orthorhombic HfNbW2C4 (#25) was studied in PBEsol, where its volume equals 10.8 Å³ per atom.
Within r2SCAN, rhombohedral B5P3Sb2 (#160) is found to have a volume of 14.2 Å³ per atom.
Within r2SCAN+SOC, hexagonal V4AuSnC2 (#187) is found to have a volume of 12.8 Å³ per atom.
Within HSE06, hexagonal FrLuTe2 (#194) is found to have a volume of 39.3 Å³ per atom.
Within PBEsol, tetragonal Na3GaI4 (#139) is found to have a volume of 33.0 Å³ per atom.
Within rMS-RPBEl, monoclinic LaGaSe2 (#4) is found to have a volume of 25.3 Å³ per atom.
trigonal silver indium ditelluride (AgInTe2) (#156) was studied in OFR2, where its volume equals 33.3 Å³ per atom. When AgInTe2 (I-42d) is measured, the volume is 33.02 Å³/atom (diffraction).
CdZnGe2Bi4 (I-4) (-4.5% biaxial strain in the (001) plane) was studied in r2SCAN, where its volume equals 31.9 Å³ per atom.
trigonal ZrSi2O6 (#162) was studied in PET-MAD-S 1.6 (machine-learned potential), where its volume equals 9.4 Å³ per atom.
Within r2SCAN, cubic ErPtP (#216) (remark: doubtful: the run may have ended in a false, metastable or unconverged electronic or spin state) is found to have a volume of 20.3 Å³ per atom.
trigonal NbMo2Ru9 (#164) was studied in PBEsol, where its volume equals 14.0 Å³ per atom.
rhombohedral CsAcTeSe (#160) was studied in r2SCAN+D4, where its volume equals 42.3 Å³ per atom.
hexagonal Zr3Ga (#194) was studied in PET-OMat-S (machine-learned potential), where its volume equals 20.8 Å³ per atom.
hexagonal Y3CdAl3Ge2 (#189) was studied in PET-MAD-S 1.6 (machine-learned potential), where its volume equals 20.9 Å³ per atom.
Within HSE03, rhombohedral Co2PdSn4 (#166) (biaxially strained by +1.5% in the (0001) plane) is found to have a volume of 19.0 Å³ per atom.
tetragonal Nb2CoIr (#123) was studied in HSE12s, where its volume equals 14.8 Å³ per atom.